We ran r2SCANh on tetragonal KIO4 (I4_1/a, No. 88) and found that its volume is 17.0 Å³ per atom. Experimentally, it has a volume of 17.49 Å³/atom (diffraction). We ran RPBE on Ag2PdO2 (Immm) and found that its volume is 15.2 Å³ per atom. In the lab, it shows a volume of 13.56 Å³/atom (diffraction). When KY(TeO3)2 (Pnma) is calculated with vdW-DF-cx, the volume is 17.1 Å³ per atom. In experiments on it, the volume is 17.39 Å³/atom (298 K, diffraction). When β-pyrochlore Os2KO6 is calculated with DFT (PBE), the volume is 14.7 Å³ per atom. In experiments on it, the volume is 14.25 Å³/atom (diffraction).